According to DFT-r2SCAN, In4N3Sb [Pmm2] (remark: without LO-TO splitting) has a highest Γ-point phonon frequency of 551 cm-1.

At the rVV10 level, In2TeS4 [C2/m] (remark: without LO-TO splitting) shows a highest Γ-point phonon frequency of 326 cm-1.

According to PET-OMat-S (machine-learned potential), PtBaTe [I4_1md] (remark: without LO-TO splitting) has a highest Γ-point phonon frequency of 151 cm-1.

At the rVV10 level, SiAsS [P-1] (remark: without LO-TO splitting) shows a highest Γ-point phonon frequency of 502 cm-1.

At the MACE-MPA-0 (machine-learned potential) level, SnLa4Se3 [I4/mmm] (uniaxial strain ∥ [100]: +1.6%, transverse dimensions constant) (remark: without LO-TO splitting) shows a highest Γ-point phonon frequency of 157 cm-1.

At the DFT-HSE06 level, KPbTlBr6 [P312] (remark: without LO-TO splitting) shows a highest Γ-point phonon frequency of 147 cm-1.

At the DFT-HSE06 level, AuPdCa2 [Fm-3m] (ε_biax = +1% in the (110) plane, all other strains zero) (remark: without LO-TO splitting) shows a highest Γ-point phonon frequency of 205 cm-1.

At the DFT-r2SCAN level, ZrKF5 [Immm] (remark: without LO-TO splitting) shows a highest Γ-point phonon frequency of 598 cm-1.

At the DFT (LDA) level, Co3YB2 [P6/mmm] (pressure: 20 GPa) (remark: without LO-TO splitting) shows a highest Γ-point phonon frequency of 727 cm-1.

According to r²SCAN+D3(BJ), Mo2SSe2Te [R3m] (+1.2% isotropic strain within the (0001) plane) (remark: without LO-TO splitting) has a highest Γ-point phonon frequency of 425 cm-1.

At the DFT-PBEsol level, WBa2O5 [Pnma] (uniaxial strain ∥ [100]: +3.6%, transverse dimensions constant) (remark: without LO-TO splitting) shows a highest Γ-point phonon frequency of 819 cm-1.

According to PET-MAD-S 1.6 (machine-learned potential), In6N3PAs2 [P31m] (at 4 GPa) (remark: without LO-TO splitting) has a highest Γ-point phonon frequency of 531 cm-1.

According to DFT-HSE06, YSH [P63/mmc] (remark: without LO-TO splitting) has a highest Γ-point phonon frequency of 1212 cm-1.

According to DFT-PBEsol, Sn5SSe3Te [R3m] (+1.5% uniaxial strain along [0001], other dimensions held) (remark: without LO-TO splitting) has a highest Γ-point phonon frequency of 195 cm-1.

According to DFT-PBEsol, NaSbTe2 [R3m] (remark: without LO-TO splitting) has a highest Γ-point phonon frequency of 167 cm-1.

At the DFT-PBEsol level, Ga5P2As3 [Cm] (pressure: 6 GPa) (remark: without LO-TO splitting) shows a highest Γ-point phonon frequency of 392 cm-1.

According to DFT-r2SCAN, BiInCs2Cl6 [Fm-3m] (remark: without LO-TO splitting) has a highest Γ-point phonon frequency of 246 cm-1.

According to SevenNet-l3i5 (machine-learned potential), ScLaCN2O2 [P3m1] (remark: without LO-TO splitting) has a highest Γ-point phonon frequency of 2192 cm-1.

At the DFT-PBEsol level, Li2RbCsI4 [Imm2] (+1% isotropic strain within the (100) plane) (remark: without LO-TO splitting) shows a highest Γ-point phonon frequency of 325 cm-1.

According to DFT-r2SCAN, LuMgNO [P4/mmm] (+1% biaxial strain in the (110) plane) (remark: without LO-TO splitting) has a highest Γ-point phonon frequency of 518 cm-1.

At the MACE-MPA-0 (machine-learned potential) level, AuSrSb [P-6m2] (+0.8% [11-20] uniaxial strain) (remark: without LO-TO splitting) shows a highest Γ-point phonon frequency of 142 cm-1.

According to PET-OMAD-S (machine-learned potential), Mg2Cd3Se5 [R-3m] (remark: without LO-TO splitting) has a highest Γ-point phonon frequency of 277 cm-1.

At the MACE-MPA-0+D3(BJ) (machine-learned potential) level, HgSrAsH [P3m1] (remark: without LO-TO splitting) shows a highest Γ-point phonon frequency of 1152 cm-1.

According to DFT-r2SCAN, YCN2F [Cmcm] (remark: without LO-TO splitting) has a highest Γ-point phonon frequency of 2135 cm-1.

According to rVV10, Ru2SrO6 [P-31m] (+1.6% isotropic strain within the (10-10) plane) (remark: without LO-TO splitting) has a highest Γ-point phonon frequency of 624 cm-1. Measurements on unstrained Ru2SrO6 (layered hexagonal, Ru honeycomb, P-31m) find a highest zone-centre phonon of 632.5 cm⁻¹ (powder, 300 K, polarized Raman).

According to DFT-r2SCAN, TlAgSSe [I2_12_12_1] (remark: without LO-TO splitting) has a highest Γ-point phonon frequency of 259 cm-1.

At the DFT-r2SCAN level, Ta2Nb2GeSi [P4mm] (on the lattice of Ta2Zr2GeSi) (remark: without LO-TO splitting) shows a highest Γ-point phonon frequency of 352 cm-1.

At the PET-OMat-S (machine-learned potential) level, rock-salt scandium monosulfide [Fm-3m] (+3.6% [110] uniaxial strain) (remark: without LO-TO splitting) shows a highest Γ-point phonon frequency of 310 cm-1.

At the DFT-PBEsol level, ZrMn2As2 [I4/mmm] (remark: without LO-TO splitting) shows a highest Γ-point phonon frequency of 314 cm-1.

According to DFT-r2SCAN, PdCu2Cr [P4/mmm] (remark: without LO-TO splitting) has a highest Γ-point phonon frequency of 249 cm-1.

At the DFT-r2SCAN level, Ti4Ag [I4/mmm] (under +3% shear between [100] and [001]) (remark: without LO-TO splitting) shows a highest Γ-point phonon frequency of 251 cm-1.

According to DFT-r2SCAN, Cu4K4SeS3 [Imm2] (-2.4% isotropic strain within the (010) plane) (remark: without LO-TO splitting) has a highest Γ-point phonon frequency of 354 cm-1.